SrZn₂Te₃ [P-3m1] by PET-OMat-S (machine-learned potential) → elastic stiffness constant C44 18.97 GPa, Poisson's ratio from the Hill-averaged bulk and shear moduli 0.329, polycrystalline longitudinal elastic wave velocity vl 3.330 km/s, shear sound speed (polycrystalline) 1.681 km/s, Debye temperature from elastic constants 183.8 K
Ni₆AlTe₂ [I4mm] by LAK → near-Fermi-level density of states (DOS, window half-width ≈ 0.2 eV) 0.592 states/eV per atom
B2 CaHg by HSE06 → average volume per atom 27 Å³ per atom
Rh2Co3 [I4/mmm] by PBEsol → length of lattice vector a 2.597 Å, c lattice constant 17.39 Å, mass per unit volume 10.83 g/cc, ⟨dNN⟩ 2.483 Å, minimum first-shell coordination distance d_min of Rh 2.568 Å, maximum distance from Rh to its first-shell neighbors 2.666 Å
TaWIrRh₅ [Amm2] by PET-OMat-S (machine-learned potential) → G_VRH 136.9 GPa, Hill-averaged Young's modulus 352.1 GPa, Poisson's ratio from the Hill-averaged bulk and shear moduli 0.286, polycrystalline longitudinal elastic wave velocity vl 5.473 km/s, shear sound speed (polycrystalline) 2.998 km/s, Debye temperature from elastic constants 407.2 K
SiCl₄ (silicon(IV) chloride) [I-43m] by G0W0+BSE → lowest direct exciton binding energy 3.088 eV, first bright exciton energy EX 7.798 eV, refractive index at λ = 589 nm from the Bethe–Salpeter equation 1.510
Pt₆In₂SnSb [P-6m2] by SevenNet-0 (machine-learned potential) → formation energy from the elements -0.4 eV per atom
HgZn₃S₃Te [R3m], ε_biax = -0.8% in the (0001) plane by PET-MAD-S 1.6 (machine-learned potential) → E_strained − E_unstrained 0.911 meV/atom, average of the two in-plane principal stresses (tension taken as positive) -0.799 GPa
MgZnTe₂ [Pmn2₁], [100] axis strained uniaxially by +1% by r²SCAN → E_strained − E_unstrained 0.507 meV/atom, applied uniaxial stress (σ > 0 for tension) 0.530 GPa
Sc₆MoO₁₂ [R-3] by MS-B86bl (remark: doubtful: it includes the strain energy of another functional's geometry) → formation energy from the elements -3.1 eV per atom
KLaCl₄ [P4/mmm], constrained to the KLaBr₄ lattice by r²SCAN → bulk modulus B 13 GPa
SrMnCl₄ [P2/m] by r²SCAN → net spin moment 0.8 μ_B/atom
Bi₂Sb₂Se₃Te₃ [R3m] by PBEsol (remark: doubtful: it includes the strain energy of another functional's geometry) → formation energy from the elements -0.3 eV per atom
Co₄Fe₃Ni [P-4m2] by MEAM (force field) (remark: without LO-TO splitting) → highest-frequency Γ mode without LO–TO splitting 289 1/cm
UO2Cl2 [R-3m] by SevenNet-l3i5+D3(BJ) (machine-learned potential) → average volume per atom 19 Å³ per atom [measured: UO2Cl2 (Pnma): volume 20.99 Å³/atom (diffraction)]
Ba₂NiAg₃Si₂ [P3m1], under an applied pressure of 6 GPa by PBEsol+DMFT → highest long-lived on-site d-electron moment in the paramagnetic (PM) phase 0.063 Bohr magnetons, largest instantaneous d-shell magnetic moment 0.918 Bohr magnetons, quasi-particle mass in units of the bare band mass 1.105
KCN5O2 [Cc], -1% biaxial strain in the (001) plane by HSE06 → maximum distance from C to its first-shell neighbors 1.422 Å, ε⊥ (normal to the (001) plane) 0.868 %
TaNb6WC4 [P3m1] by r²SCAN-L → near-Fermi-level density of states (DOS, window half-width ≈ 0.4 eV) 0.418 states/eV per atom
C6H8O4 [P1], +2.4% biaxial strain in the (010) plane by HSE06+D3 → average volume per atom 9 Å³ per atom [measured: unstrained C6H8O4 (P1): volume 9.21 Å³/atom (293 K, diffraction)]
B1 lead monotelluride by PBEsol → average volume per atom 33 Å³ per atom [measured: volume 29.18 Å³/atom (diffraction)]
ZnSnSe₃ [R-3] by HSE06 (remark: doubtful: it relaxed to a cell whose proportions differ from the given one's by over 8%) → average volume per atom 27 Å³ per atom
Ni₂AgPb [I4/mmm] by LDA (remark: doubtful: it includes the strain energy of another functional's geometry) → formation energy from the elements 0.2 eV per atom
SO₃ (sulfur(VI) oxide) [P-42₁c] by r²SCAN → optical transition energy (median) 11.55 eV
CoGe₂ (cobalt digermanide) [P4₂/mnm], ε_biax = +2% in the (001) plane by r²SCAN+SOC → near-Fermi-level density of states (DOS, window half-width ≈ 0.2 eV) 0.499 states/eV per atom